| Crystal | Symmetry | Method | V/N [Å^3/atom] | expt. |
|---|---|---|---|---|
| HfTi3N2 (hafnium titanium nitride) | No. 38 | GGA-PBEsol | 12.8 | - |
| MgZnO2 (magnesium zinc oxide) | No. 166 | MACE-MPA-0 (machine-learned potential) | 9.9 | - |
| zinc diarsenide (ZnAs2) | No. 98 | GGA-PBEsol | 20.8 | ZnAs2 (P21/c): volume 23.29 Å³/atom (diffraction) |
| Ge2SbInS5 | No. 156 | rVV10 | 22.7 | - |
| Ga4Sb3As | No. 215 | PET-OMat-S (machine-learned potential) | 28.4 | - |
| Ba2SrCaTi4O12 | No. 44 | DFT-LDA | 11.9 | - |
| magnesium silicon nitride (MgSiN2) | No. 156 | PET-OMAD-S+D3(BJ) (machine-learned potential) | 10.7 | - |
| ZrWO4 (zirconium tungsten oxide) | No. 7 | PET-OMat-S (machine-learned potential) | 11.8 | - |
| intermetallic TiWMo2Al12 | No. 2 | PET-OMat-S (machine-learned potential) | 15.3 | - |
| titanium dioxide(B) | No. 12 | SevenNet-l3i5 (machine-learned potential) | 12.2 | TiO2 (P42/mnm): volume 10.39 Å³/atom (diffraction) |
| V6Bi3Sb (vanadium bismuth antimonide) | No. 160 | DFT-LDA | 17.8 | - |
| hexagonal WSi2 | P6222 | r2SCAN+rVV10+SOC | 13.3 | WSi2 (I4/mmm): volume 13.48 Å³/atom (diffraction) |
| In5GaAs6 | Cm | AM05 | 27.9 | - |
| C11b FeAl2 | - | EAM (force field) | 14.9 | - |
| Co2Pd | P-3m1 | MACE-MPA-0 (machine-learned potential) | 12.7 | - |
| PtTe (platinum telluride) | No. 166 | MACE-MPA-0 (machine-learned potential) | 24.1 | volume 22.65 Å³/atom (diffraction) |
| CaF2-type cobalt disilicide | - | GGA-PBE | 12.8 | volume 12.87 Å³/atom (diffraction) |
| TiSn3S4Te4 | No. 12 | PET-OMAD-S (machine-learned potential) | 26.7 | - |
| CdCuSeSO8 | No. 8 | MACE-MPA-0 (machine-learned potential) | 13.5 | - |
| intermetallic Mo3WPt6Au6 | No. 107 | GGA-PBE | 16.7 | - |
| HgZnTeSe | No. 156 | GGA-PBE | 30.0 | - |
| WPBr | No. 160 | PET-OMAD-S+D3(BJ) (machine-learned potential) | 18.1 | - |
| intermetallic CoAl2 | No. 164 | GGA-PBEsol | 13.3 | - |
| Y2ScIn3N6 (yttrium scandium indium nitride) | No. 6 | GGA-PBE | 15.6 | - |
| SnGe2Si5 | No. 6 | r²SCAN | 22.4 | - |
| B2NP | No. 160 | GGA-PBE | 8.9 | - |
| zinc-blende SnSi | - | PET-MAD-S 1.6 (machine-learned potential) | 27.4 | - |
| Mg4Te3Se | No. 215 | GGA-PBE | 32.4 | - |
| A15 Nb3Ga | No. 223 | DFT-LDA | 16.5 | volume 17.21 Å³/atom (diffraction) |
| intermetallic WMo2 | No. 69 | PET-MAD-S 1.6 (machine-learned potential) | 15.9 | - |
| intermetallic Cu3Sn | No. 59 | PET-OMat-S (machine-learned potential) | 14.5 | volume 14.05 Å³/atom (diffraction) |
| TaTiN2 (tantalum titanium nitride) | No. 123 | DFT-LDA | 9.7 | - |